formula, space group, case, method, remark, result, observed
ordered In1.5Ga0.5PBi, Amm2, on the lattice of In3GaP2Sb2, MVS, -, electronic density of states near the Fermi level (within about 0.2 eV) 0.015 states/eV per atom, -
KScSSe, R3m, -, TASK, -, electron band mass 0.80 m_e, -
ordered Sn0.1875Ge0.75Si0.0625, R3m, -, PBEsol, without LO-TO splitting, top zone-centre optical mode 367 1/cm, -
zirconium ruthenium nitride (ZrRu2N), P4/nmm, on the lattice of ZrNb2N, LDA, -, net magnetic moment μ 0.07 μB per atom, -
Li-Cu compound Li8Cu, I4/mmm, +2% biaxial strain in the (100) plane, r2SCAN+D3(BJ), -, electronic density of states near the Fermi level (within about 0.2 eV) 0.428 states/eV per atom, -
Sr3AsClBr2, P4/mmm, "+1% biaxial strain in the (001) plane, other dimensions held", HSE06, -, nearest-neighbor distance averaged over all atoms 3.118 angstrom; shortest bond length from Cl to its first coordination sphere 3.118 angstrom; longest center-to-vertex distance in the Cl coordination polyhedron 3.118 angstrom, -
Pt-Ag-Cu compound PtAgCu2, Pmm2, -, HSE03, -, calculated energy gap 0.00 eV, -
Nb-Cr-Ir-Rh compound Nb4Cr2IrRh, P4/mmm, -, PBEsol+SOC, -, calculated energy gap 0.00 eV, -
Ni-Cu compound NiCu6, C2/m, -, EAM (force field), -, bulk modulus 135 GPa, -
ordered Sr0.5Ca0.5CdO2, I4/mmm, -, PET-OMat-S (machine-learned potential), -, c44 5.69 GPa; ν (Hill average) 0.344, -
C2N2 (cyanogen), Pbca, at 2 GPa, r2SCAN+D3(BJ), -, electron band mass 1.70 m_e, -
Y3NiAg2, P4/mmm, -, r²SCAN, -, c33 114.5 GPa; c44 29.34 GPa; ν (Hill average) 0.324; aggregate compressional wave velocity V_P 4.189 km/s; polycrystalline shear wave velocity 2.136 km/s; θ_D^el 253.5 K, -
strontium indium vanadium fluoride (SrInVF6), P312, on the lattice of CaInVF6, r²SCAN, -, maximum site-projected spin moment 1.850 μ_B, -
Ag2InF5, Cmcm, -1% biaxial strain in the (010) plane, PBEsol, -, electron band mass 0.48 m_e, -
Al2MoO6, P-31m, -, HSE06, -, calculated E_g (direct) 3.509 eV, -
cubic tungsten trioxide, -, -, AM05, -, volume 13.8 A^3/atom, WO3 (P21/c): volume 13.22 Å³/atom (diffraction)
Sc2FeRu3C2P2, Cm, +1.6% biaxial strain in the (100) plane, PET-MAD-S 1.6 (machine-learned potential), -, volume 13.5 A^3/atom, -
Mo-W-Ru-Co compound Mo2WRu4Co, C2/m, at 2.5 GPa, r²SCAN, -, electronic density of states near the Fermi level (within about 0.2 eV) 0.816 states/eV per atom, -
ordered Mg1.5Zn0.5AlPN4, P1, -, r2SCANh, -, calculated energy gap 4.50 eV, -
MgSnP2O8, C2/m, -, MACE-MPA-0+D3(BJ) (machine-learned potential), -, formation energy -2.45 eV per atom, -
Cs2KSbF6, Fm-3m, -, LAK, -, median ħω of optical transitions 11.93 eV, -
Zr2MnIr2ZnAl2, Fmm2, -, MACE-MPA-0 (machine-learned potential), -, lowest Γ-point phonon frequency excluding acoustic modes (imaginary reported as negative) -43.78 1/cm, -
lanthanum palladium aluminum silicide (La2Pd4Al3Si), P-4m2, +2.4% biaxial strain in the (100) plane, HSE06, -, volume 19.8 A^3/atom, -
Ge3PO4F3, R3, -, rev-vdW-DF2, -, volume 15.7 A^3/atom, -